First-principles data

- Ti3SnS8 (P-3m1), Sn_S[0] defect (next to 3 Ti), supercell size: 36 atoms: PBE+D3(BJ) (remark: doubtful) density of states within about 0.4 eV of the Fermi level 0.378 states/eV per atom
- ordered GeS0.5Se0.5 (Pmc2_1), two-dimensional crystal, layer count 1: DFT (LDA) electron affinity 3.65 eV
- ordered Al0.75In0.25As0.25Sb0.75(11-20) surface (R3m), 17.3 Å slab: MACE-MPA-0+D3(BJ) (machine-learned potential) surface energy 0.89 J/m²
- ordered Zr0.5Ti0.5Ge(010) surface (Amm2), 7.7 Å slab: DFT-r2SCAN work function 3.74 eV
- InGaAs2 (P3m1): DFT-PBEsol lattice constant a 4.146 Å, lattice constant c 6.850 Å
- CaF2-type CoSi2: DFT (LDA) volume 12.3 Å³ per atom [expt.: volume = 12.87 Å³/atom (diffraction)]
- Pb6S5Se (P-3m1): DFT-PBEsol (remark: doubtful: the gap is so narrow that the bands may be inverted) hole mass (harmonic mean over directions) 0.095 m_e
- ordered Mg0.75Zn0.25O (P-43m): rigid-ion Morse (force field) volume 12.0 Å³ per atom
- Mg5Cd2Se7 (Immm): DFT-PBEsol volume 20.9 Å³ per atom
- CoPdSi2 (P21), (100) surface, 4.6 Å film: DFT-PBEsol work function 4.79 eV
- Al7Te10 (R32): DFT-PBEsol lattice constant a 14.41 Å, lattice constant c 17.89 Å [expt.: a = 14.395, c = 17.932 Å (crystal structure determination)]
- Ba2Ca5 (C2/m), (100) surface, 6.6 Å film: DFT-PBEsol calculated band gap 0.00 eV
- ordered InP0.5Sb0.5 (P-4m2), Si_Sb defect, site fraction 1/8: PET-OMAD-S+D3(BJ) (machine-learned potential) substitution energy 0.80 eV
- GaAlO3, Zn substituting for Ga in a sheet, 1 in 7: AM05 (remark: doubtful) work function 8.42 eV
- In3PAsSb (Imm2): DFT-HSE06 calculated band gap 0.50 eV
- ordered InGa0.5Al0.5Se3 (Cm), two-dimensional crystal, 2 ML: PBE+D3(BJ) (remark: doubtful) electron affinity 4.25 eV
- Ir3Rh (C2/m), (010) surface, 4.1 Å film: DFT (LDA) work function 4.63 eV
- Tl2CdGeTe4 (I-42m), (100) surface, 4.2 Å film: DFT-r2SCAN electron affinity 4.46 eV
- Cd2Hg3SeTe4 (Imm2), (100) surface, 6.8 Å film: DFT-PBEsol electron affinity 4.12 eV
- monoclinic InGaO3(100) surface (C2/m), 12.7 Å slab: DFT-PBEsol electron affinity 4.91 eV
- Ga3AsSb2 (P3m1), S_Sb defect (site 2 of 2), site fraction 1/8: WC (remark: doubtful: it includes the strain energy of another functional's geometry) substitution energy -0.38 eV
- ordered PtS0.5TeSe0.5 (P3m1): PBE+D3(BJ) calculated band gap 0.00 eV
- Cu2AlBSe4 (I-4): DFT (LDA) mean electron mass 0.14 electron masses
- orthorhombic ZnSb(010) surface, 11.5 Å slab: DFT-PBE ionization potential 4.34 eV
- ordered Zr0.5Ti0.5Si (Pm): DFT-PBEsol energy of formation -0.91 eV per atom
- cubic Rb2S(111) surface, 18.1 Å slab: PBE+D4 calculated smallest direct gap 2.057 eV
- gray As(11-20) surface (R-3m), 17.1 Å slab: DFT-HSE06 calculated band gap 0.00 eV [expt.: bulk As (amorphous): band gap = 1.18 eV (300 K)]
- HfZrTi2VN5 (Imm2): DFT-r2SCAN (remark: doubtful: it includes the strain energy of another functional's geometry) energy of formation -1.75 eV per atom
- GeBi2Te4 (R-3m), two-dimensional crystal, layer count 1: DFT-HSE06 ionization potential 5.50 eV
- CuSn3O4 (I4mm), sheet, 2 layers: rev-vdW-DF2 calculated band gap 0.00 eV
- PtCu6 (C2/m): DFT-PBE density of states within about 0.2 eV of the Fermi level 0.327 states/eV per atom
- VMoC (I-4m2), W_Mo defect, 25% W-doped: DFT-PBEsol density of states within about 0.4 eV of the Fermi level 0.711 states/eV per atom